Formula; Space group; System; observed; Theory; Remark; Result
NaAlSe2; C2/m; neutral sodium vacancy, supercell of 48 atoms; -; DFT-LDA; -; "computed largest Eg near the Fermi energy 2.444 eV; computed E_gap (HOMO-LUMO) 0.000 eV"
BaSrPBr; R3m; neutral strontium vacancy, supercell of 28 atoms; -; MS0; -; "net μ_spin per cell 1.999 Bohr magnetons; largest local spin magnetic moment μ_spin 0.236 Bohr magnetons"
Na2ScAgF6; R3; neutral sodium vacancy (site 2 of 2), supercell of 30 atoms; -; r2SCAN+D3(BJ)-ATM; -; "net μ_spin per cell 1 Bohr magnetons; largest local spin magnetic moment μ_spin 0.571 Bohr magnetons"
Pd3Al; P4/mbm; neutral palladium vacancy (site 2 of 3), supercell of 32 atoms, under aluminum-rich conditions; -; DFT (r2SCAN); doubtful; formation energy E_f 0.70 eV
Au4AgSn; -; film, in (010) orientation,, roughly 13 angstroms thick, using the ordered phase's crystallographic axes, outermost gold atoms replaced by cobalt; -; DFT (PBEsol); -; "density of electronic states g(E) within roughly 0.2 eV on either side of the Fermi level 0.919 states/eV per atom; spin polarization ratio near the Fermi energy -63.13 %; largest local spin magnetic moment μ_spin 1.468 Bohr magnetons"
ζ′-Au5Sn; -; substitutional iridium on the gold site (next to 10 Au and 2 Sn), substituted fraction x = 1/20; -; DFT (PBEsol); doubtful; density of electronic states g(E) within roughly 0.4 eV on either side of the Fermi level 0.357 states/eV per atom
In5Ga3As8; Pm; neutral As vacancy (site 5 of 8), 32-atom cell; -; DFT (PBEsol); doubtful; "net μ_spin per cell 0.399 Bohr magnetons; largest local spin magnetic moment μ_spin 0.035 Bohr magnetons"
PtPd4Bi; C2/m; substitutional tin on the bismuth site, substituted fraction x = 1/6; -; MACE-MPA-0 (machine-learned potential); -; substitution energy E_sub -0.94 eV
Sc4C2SbP; P-6m2; neutral antimony self-interstitial, supercell of 32 atoms; -; r2SCAN+SOC; -; density of electronic states g(E) within roughly 0.4 eV on either side of the Fermi level 0.200 states/eV per atom
BaAuGe; P213; substitutional cadmium on the gold site, substituted fraction x = 1/8; -; SOGGA; -; density of electronic states g(E) within roughly 0.4 eV on either side of the Fermi level 0.485 states/eV per atom
Zr2TiSi2; P4/mbm; (100) surface, 10.2 Å film; -; HISS; -; computed bandgap energy 0.00 eV
TiV2Si6; C222; -; -; SevenNet-l3i5 (machine-learned potential); without LO-TO splitting; highest optical phonon frequency at Γ 404 cm^-1
CdZn2O3; I-4m2; (100) surface, 8.3 Å film; -; hybrid DFT (HSE06); -; computed lowest direct bandgap 2.059 eV
CuCdAlTe3; Cm; (010) surface, 6.5 Å film; -; hybrid DFT (HSE06); -; computed bandgap energy 1.60 eV
Nb3WCN3; P3m1; -; -; DFT (r2SCAN); -; ΔEf -1.00 eV per atom
Ru2PtAl3; Cmmm; neutral aluminum vacancy (14-fold site), supercell of 24 atoms; -; DFT (r2SCAN); -; density of electronic states g(E) within roughly 0.4 eV on either side of the Fermi level 0.595 states/eV per atom
Sc6GeS5(010) slab; C2/m; 16.5 Å thick; -; hybrid DFT (HSE06); -; computed bandgap energy 0.00 eV
FeSbSe; P21/c; (010) surface, 12.1 Å film; -; DFT (PBEsol); -; EA 4.59 eV
NbMnRuIr; F-43m; -; -; DFT (PBEsol); -; "density of electronic states g(E) within roughly 0.2 eV on either side of the Fermi level 0.409 states/eV per atom; mean Fermi velocity ⟨vF⟩ 4.041 10⁵ m/s; spin polarization ratio near the Fermi energy 29.31 %; Hill-averaged shear modulus GH 95.17 GPa; E_VRH 252.8 GPa; c11 323.4 GPa"
zincblende HgSe; -; -; volume = 28.15 Å³/atom (diffraction); DFT-LDA; -; volume 28.0 A^3/atom
Sc2ZrIn; I4/mmm; -; -; BEEF-vdW; -; ΔEf -0.20 eV per atom
SnPt2S2Se4; C2/m; two-dimensional (2D) nanosheet, layer number N = 1; -; rVV10; -; ΔEf -0.30 eV per atom
zircon LuVO4; -; substitutional titanium on the lutetium site, substituted fraction x = 1/6; -; DFT (r2SCAN); -; "net μ_spin per cell 1 Bohr magnetons; largest local spin magnetic moment μ_spin 0.746 Bohr magnetons"
AgZn2MnS4; I-42m; -; -; DFT (r2SCAN); -; "density of electronic states g(E) within roughly 0.4 eV on either side of the Fermi level 0.285 states/eV per atom; spin polarization ratio near the Fermi energy 95.63 %; largest local spin magnetic moment μ_spin 3.975 Bohr magnetons"
InSbTe2; R3m; substitutional selenium on the tellurium site (site 1 of 2), substituted fraction x = 1/14; -; hybrid DFT (HSE06); doubtful: it includes the strain energy of another functional's geometry; substitution energy E_sub -0.24 eV
Ti5Ru4Ga(110) slab; P4/mmm; 4.3 Å thick; -; DFT (PBEsol); -; density of electronic states g(E) within roughly 0.2 eV on either side of the Fermi level 0.898 states/eV per atom
SrSn4; C2/c; substitutional lead on the tin site (11-fold site), substituted fraction x = 1/24; -; hybrid DFT (HSE06); -; density of electronic states g(E) within roughly 0.4 eV on either side of the Fermi level 0.411 states/eV per atom
Ra2SrPo3; P-3m1; -; -; DFT (PBEsol); doubtful; average electron effective mass 0.35 m_0
HfZn3Al2Ga; C2/m; -; -; DFT (PBEsol); -; ΔEf -0.16 eV per atom
MgScZr; I4mm; -; -; DFT (PBEsol); -; "density of electronic states g(E) within roughly 0.2 eV on either side of the Fermi level 0.796 states/eV per atom; mean Fermi velocity ⟨vF⟩ 2.785 10⁵ m/s; Hill-averaged shear modulus GH 33.55 GPa; E_VRH 85.10 GPa; c11 108.4 GPa; c12 31.53 GPa"
ZrTi6Ge4(0001) slab; R-3m; 21.1 Å thick; -; DFT (PBEsol); -; surface energy per unit area 1.89 J/m2
ilmenite-type ZnSiO3; R-3; substitutional gold on the zinc site, substituted fraction x = 1/8; -; PBEsol+SOC; -; "computed largest Eg near the Fermi energy 1.758 eV; computed E_gap (HOMO-LUMO) 0.000 eV"